At the HSE06 level, ZnN6 (P21/c) shows a calculated VBM–CBM gap of 4.9 eV.

According to DD-r2SCANH with spin-orbit coupling, Zr3O3N2 (Cmcm) has a calculated VBM–CBM gap of 4.7 eV.

According to an optimally tuned hybrid with spin-orbit coupling, CuBeGaSe3 (copper beryllium gallium selenide) (Cm) has a calculated VBM–CBM gap of 2.0 eV.

At the TASK level, NaAgGa2O4 (sodium silver gallium oxide) (P21) shows a calculated VBM–CBM gap of 2.4 eV.

According to r2SCANh, Al3ErSrSiO3N4 (P63mc) (remark: 4f levels left out) has a calculated VBM–CBM gap of 3.6 eV.

According to HSE06, NaV2O4 (sodium vanadium oxide) (Pmmn) has a calculated VBM–CBM gap of 1.8 eV.

According to r2SCAN, LuMg2Ir intermetallic (Cmcm) has a calculated VBM–CBM gap of 0.0 eV.

At the DD-r2SCANH with spin-orbit coupling level, ZnMg2Se2S (Cmc21) shows a calculated VBM–CBM gap of 4.3 eV.

According to DD-r2SCANH with spin-orbit coupling, Sr2Zr7O16 (R-3) has a calculated VBM–CBM gap of 6.5 eV.

At the G0W0 with spin-orbit coupling level, InAlAs2 (indium aluminum arsenide) (R3m) shows a calculated VBM–CBM gap of 1.4 eV.

At the HSE06 level, PdTeIBr (P-1) shows a calculated VBM–CBM gap of 0.4 eV.

Experiment gives La2S3 (phase not stated) a band gap of 2.7 eV. According to HSE06+D3, alpha-La2S3 has a calculated VBM–CBM gap of 1.6 eV.

At the HSE06 level, La6Sn3N2 (I4/mmm) shows a calculated VBM–CBM gap of 0.0 eV.

According to HSE06, Y4SrGeTe5 (C2/m) has a calculated VBM–CBM gap of 0.6 eV.

At the G0W0 with spin-orbit coupling level, Hf2CN4 (P-3m1) shows a calculated VBM–CBM gap of 3.7 eV.

According to HSE06, B8O (Cm) has a calculated VBM–CBM gap of 3.1 eV.

According to HSE06+D3, Sb4Te3S3 (Pmc21) has a calculated VBM–CBM gap of 1.2 eV.

According to HSE06, Mg2Sc3CrS8 (magnesium scandium chromium sulfide) (R-3m) has a calculated VBM–CBM gap of 2.6 eV.

At the HSE06 level, AgCd2InSe4 (silver cadmium indium selenide) (Cm) shows a calculated VBM–CBM gap of 0.7 eV.

In the lab, MgSb2O6 (P42/mnm) shows a band gap of 4.05 eV (powder, UV-vis diffuse reflectance). According to r2SCANh, trirutile MgSb2O6 has a calculated VBM–CBM gap of 3.2 eV.

At the an optimally tuned hybrid with spin-orbit coupling level, GaMg2SbO6 (R3) shows a calculated VBM–CBM gap of 6.2 eV.

According to HSEsol, MgZn4Te5 (magnesium zinc telluride) (I-4) has a calculated VBM–CBM gap of 2.4 eV.

According to HSE06, In2CuAsSe2 (I-4m2) has a calculated VBM–CBM gap of 0.5 eV.

According to HSE06, Sc2(CN2)3 (R-3c) has a calculated VBM–CBM gap of 4.7 eV.

Experimentally, LiBO2 (P21/c) has an optical gap of 7.56 eV (vacuum-UV transmission cutoff). According to r2SCANh, LiBO2 (I-42d) has a calculated VBM–CBM gap of 9.1 eV.

According to HSE06, Ga3O3(PO4) (R3m) has a calculated VBM–CBM gap of 5.5 eV.

At the r2SCAN level, Cu6TaNbS8 (P-4m2) shows a calculated VBM–CBM gap of 1.9 eV.

At the r2SCAN level, G-phase Co16Hf6Ge7 shows a calculated VBM–CBM gap of 0.0 eV.

According to HSE06, InZn2PN4 (Pmn21) has a calculated VBM–CBM gap of 2.9 eV.

At the HSE06+D3 level, anosovite-type Ta3N5 shows a calculated VBM–CBM gap of 2.3 eV.

According to DD-RSH-CAM, melilite-type BeCa2Si2O7 has a calculated VBM–CBM gap of 9.1 eV.

At the HSE06 level, BiIn2GaS6 (bismuth indium gallium sulfide) (P21/m) shows a calculated VBM–CBM gap of 2.7 eV.